First-principles data

[EAM (force field)] AgCu [Pm-3m, No. 221]: volume = 15 Å³/atom
[PBEsol] AsBi2Ca4Cd2Sb [Cm, No. 8]: volume = 28 Å³/atom
[PET-OMat-S (machine-learned potential)] Be2SSe [I-42d]: formation energy = -0.9 eV/atom
[HSE06] CsGeS2Te [P1, No. 1]: calculated band gap = 2.1 eV
[r²SCAN+rVV10] Br3IOTlW [Cm, No. 8]: mean distance from Br to its nearest neighbour = 2.520 Å, mean distance from I to its nearest neighbour = 2.710 Å
[r2SCAN] CdO2S2Zn3 [C2, No. 5], +3% biaxial strain in the (001) plane: lowest optical phonon at the zone centre (negative if imaginary) = 80.04 cm⁻¹
[r2SCAN] O8P2SrTi [P-3, No. 147] (remark: without LO-TO splitting): highest zone-center phonon = 1181 cm-1
[PET-MAD-S 1.6 (machine-learned potential)] K2GeBr4 [C2/m] (remark: without LO-TO splitting): highest zone-center phonon = 176 cm-1
[SG4] AsBa2I [R-3m, No. 166]: formation energy = -1.5 eV/atom
[r2SCAN] MoCrB2 [Amm2]: lowest optical phonon at the zone centre (negative if imaginary) = 237.0 cm⁻¹
[PBEsol+SOC] CoNiPt [Imm2, No. 44]: calculated band gap = 0.0 eV
[HSE06] BaAg2SeTe [P3m1]: density = 6.367 g/cm³, mean distance to the nearest neighbour = 2.919 Å, lattice constant a = 4.680 Å, lattice constant c = 7.693 Å, mean distance from the Ba site to its 12 nearest neighbours = 3.649 Å
[HSE06+D3(BJ)] GaInS2Se [Cmc21, No. 36], -1.5% uniaxial strain along [010]: volume = 22 Å³/atom
[PET-OMat-S (machine-learned potential)] BeHg3Te4 [I-42m, No. 121]: lowest optical phonon at the zone centre (negative if imaginary) = 24.91 cm⁻¹
[PBEsol] Au2HfSe5Sr2 [C2/m, No. 12]: volume = 25 Å³/atom
[r2SCAN] InGa6P7 [R3m]: lowest optical phonon at the zone centre (negative if imaginary) = 42.02 cm⁻¹, mean electronic relative permittivity = 9.475, long-wavelength refractive index (mean over directions) = 3.078
[AM05] W2Al2S5O3 [Imm2]: calculated band gap = 0.0 eV
[r2SCAN] As2BaHfO8 [C2/m, No. 12], at 4 GPa (remark: without LO-TO splitting): highest zone-center phonon = 960 cm-1
[HSE06] Zr4NiCu [I422]: volume = 19 Å³/atom
[PBEsol] AuBr3Rb4 [Cmmm, No. 65] (remark: without LO-TO splitting): highest zone-center phonon = 91 cm-1
[SevenNet-0 (machine-learned potential)] NaRhS2 [P-3m1, No. 164], +2% uniaxial strain along [11-20]: energy relative to the unstrained cell = 1.620 meV/atom, uniaxial stress, positive in tension = 1.435 GPa
[TPSSh] TiCoBi [F-43m]: calculated band gap = 1.3 eV
[r²SCAN+rVV10] CuMgY2 [Cmmm, No. 65]: density of states within about 0.4 eV of the Fermi level = 0.776 states/eV per atom
[BLYP] BaCuIrNi [R3m, No. 160], +1.6% biaxial strain in the (0001) plane: volume = 23 Å³/atom
[PBEsol] InO3Sc [Pnma, No. 62]: formation energy = -2.5 eV/atom
[r2SCAN] C40 vanadium disilicide, +1% biaxial strain in the (11-20) plane: volume = 13 Å³/atom [lab value: unstrained VSi2 (P6422): volume = 12.82 Å³/atom (diffraction)]
[PBEsol+D3(BJ)] Ba2BeN2 [I4/mmm, No. 139], -0.75% uniaxial strain along [100] (remark: doubtful): static dielectric constant = 38
[r2SCAN] CaLa2PtSr [P4/mmm, No. 123]: density = 5.073 g/cm³, mean distance to the nearest neighbour = 3.132 Å, lattice constant a = 5.747 Å, lattice constant c = 5.952 Å, mean distance from the Pt site to its 6 nearest neighbours = 2.908 Å
[r2SCAN] In6O12W [R-3, No. 148], +3% biaxial strain in the (0001) plane: lattice constant a = 9.803 Å, lattice constant c = 8.733 Å, density = 7.298 g/cm³, mean distance to the nearest neighbour = 2.051 Å, shortest distance from W to its first shell of neighbours = 1.933 Å, longest distance from W to its first shell of neighbours = 1.933 Å [lab value: unstrained In6O12W (R-3): a = 9.494, c = 8.952 Å]
[SOGGA11] TaRu [P4/nmm]: volume = 16 Å³/atom [lab value: TaRu (P4/mmm): volume = 15.79 Å³/atom (diffraction)]
[WC] AlGa2Hf [I4/mmm, No. 139]: density of states within about 0.2 eV of the Fermi level = 0.291 states/eV per atom, mean Fermi velocity = 7.091 10⁵ m/s
[PET-MAD-S 1.6 (machine-learned potential)] CuGeSr [P63/mmc, No. 194]: lowest optical phonon at the zone centre (negative if imaginary) = 71.75 cm⁻¹